DFT results

At the BLYP level, an aluminum atom occupying a tin lattice site in PbSnSSe (space group R3m) (1 in 7) (remark: doubtful: it includes the strain energy of another functional's geometry) shows a substitutional energy of -0.13 eV. According to PBE+D3(BJ), a two-dimensional (2D) nanosheet of PtPdS₄ (space group P2/m) (1 layer) has an E_vac − E_CBM of 5.13 eV. According to DFT (r2SCAN), sodalite-type Ca₄Al₆O₁₃ (remark: doubtful: it includes the strain energy of another functional's geometry) has a formation energy of -3.32 eV per atom. At the DFT (PBEsol) level, a neutral hafnium vacancy defect (site 2 of 2) in Hf₂ZrSnO₈ (space group Pmmm) (24-atom cell, from the pure elements) shows an energy of formation of 17.97 eV. According to MEAM (force field), MnCoNi₂(1 1 0) surface (space group Pmmm) (8.3 Å film) has a specific surface energy of 1.59 J/m^2. At the DFT (PBEsol) level, NiPt(112̄0) surface (space group R3̄m) (5.4 Å film) shows a density of states N(E) averaged over approximately EF ± 0.2 eV of 1.829 states/eV per atom, a spin polarization near the Fermi level of -68.21 % and a largest on-site spin moment of 0.904 μB. At the MACE-MPA-0 (machine-learned potential) level, W₄Co₄B₂AsP (space group Pm) shows a bulk modulus B of 317 GPa. At the DFT (PBEsol) level, a substitutional indium atom in Si-II (2.08% In) shows an a-axis length of 4.797 Å, a c of 2.658 Å, an average distance from the dopant site to its 6 nearest neighbors of 2.762 Å and a ΔV/V (per-atom volumes) of 1.693 %. At the PET-MAD-S 1.6 (machine-learned potential) level, CaMg₂Sb₂(0001) surface (space group P3̄m1) (7.5 Å film) shows a specific surface energy of 0.59 J/m^2. At the MACE-MPA-0 (machine-learned potential) level, Cd₂MgZn₃O₆ (space group Cm) shows a VRH shear modulus G of 30.29 GPa, a polycrystalline Young's modulus (Hill) of 83.06 GPa, a highest Gamma-point phonon wavenumber of the calculated cell of 543.7 1/cm, a mixing energy relative to CdZn₂O₃ and CdMg₂O₃ in the Cm structure of -1.383 meV/atom, a VRH Poisson's ratio of 0.371 and a polycrystalline longitudinal sound velocity of 5.205 km/s. At the r2SCAN+rVV10 level, ThCoSi₃(1 0 0) surface (space group I4mm) (12.4 Å film) shows a density of states N(E) averaged over approximately EF ± 0.2 eV of 0.370 states/eV per atom. According to DFT (PBEsol), Sr₅CaSnGeO₂ (space group Amm2) has a theoretical density of 4.669 g/cm^3, an average nearest-neighbor distance ⟨dNN⟩ of 2.654 Å, an a-axis length of 5.041 Å, a length of lattice vector b of 9.821 Å, a c of 10.08 Å and an average bond length from Sr to its 2 closest atoms of 2.532 Å. At the HSEsol level, a (100)-oriented slab of KAlF₄ (about 7 Å thick (on the ordered crystal's own axes), with Br for the outermost F) shows a calculated minimum direct band gap of 5.690 eV. At the DFT (PBE) level, CrGeTe₂(101̄0) surface (space group P3̄m1) (3.6 Å film) shows a density of states N(E) averaged over approximately EF ± 0.2 eV of 0.526 states/eV per atom, a spin polarization near the Fermi level of 70.75 % and a largest on-site spin moment of 3.639 μB. At the HSE06@PBE level, SnPtSSe3 (space group C2/m) shows a calculated VBM–CBM gap of 0.76 eV. According to PBE+D3(BJ), a two-dimensional (2D) nanosheet of TaVS₅ (space group Pmm2) (1 layer) has an energy of cleavage of 0.28 J/m^2. At the DFT (PBE) level, an aluminum atom occupying a silicon lattice site (site 8 of 9) in GeSi₃ (space group P3m1) (1 in 36) (remark: doubtful) shows a total magnetic moment per cell of 0.330 μB and a largest on-site spin moment of 0.017 μB. According to DFT (PBE), Ag₈SO₃ (space group F4̄3m) has a cell volume per atom of 20.5 A^3/atom. According to hybrid DFT (HSE06), HfSiTe4 (space group Cmc21) has a calculated VBM–CBM gap of 1.00 eV. According to PET-OMat-S (machine-learned potential), the (010) surface of TiMo2 (space group Fmmm) (4.6 Å film) has a specific surface energy of 2.34 J/m^2. According to SevenNet-l3i5 (machine-learned potential), In₃PAsSb(112̄0) surface (space group P3m1) (4.4 Å film) has a specific surface energy of 0.33 J/m^2. According to PBE+D3(BJ), a two-dimensional (2D) nanosheet of InSbSeTe₂ (space group R3m) (1 layer) (remark: doubtful) has an IP of 5.43 eV. At the DFT (r2SCAN) level, an indium atom occupying a gallium lattice site in KGaF₄ (space group I4̄m2) (1 in 5) (remark: doubtful) shows a substitutional energy of 0.88 eV. At the LAK level, BiSb(0 1 0) surface (space group P2₁/m) (13.4 Å film) shows a work function of 4.05 eV. At the DFT (PBEsol) level, ThOSe(1 0 0) surface (space group P4/nmm) (10.0 Å film) shows a specific surface energy of 1.15 J/m^2. At the DFT (PBE) level, Ni₃In₂Sb₂(0 0 1) surface (space group C2/m) (10.3 Å film) shows a density of states N(E) averaged over approximately EF ± 0.2 eV of 0.608 states/eV per atom. According to DFT (PBE), the (110) surface of Ba3Sr (space group Fm-3m) (10.3 Å film) has a work function of 2.44 eV. According to DFT (PBE), C54 TiSi₂ has an a-axis length of 4.806 Å, a length of lattice vector b of 8.268 Å and a c of 8.557 Å. When it is measured, a = 4.8, b = 8.268, c = 8.552 Å (diffraction, on the paper's own axes). At the DFT (r2SCAN) level, tetragonal LaVO₄(1 1 0) surface (7.9 Å film) shows an IP of 7.39 eV. At the DFT (PBE) level, α-HGaO₂(0 1 0) surface (7.4 Å film) (remark: doubtful: it includes the strain energy of another functional's geometry) shows a specific surface energy of 1.18 J/m^2. According to DFT (PBEsol), a neutral titanium vacancy defect in HfZr₂TiSi₄ (space group Pm) (32-atom cell) has a density of states N(E) averaged over approximately EF ± 0.4 eV of 0.399 states/eV per atom. According to DFT-LDA, delta-TiN(0 0 1) surface (10.5 Å film) has a specific surface energy of 1.75 J/m^2.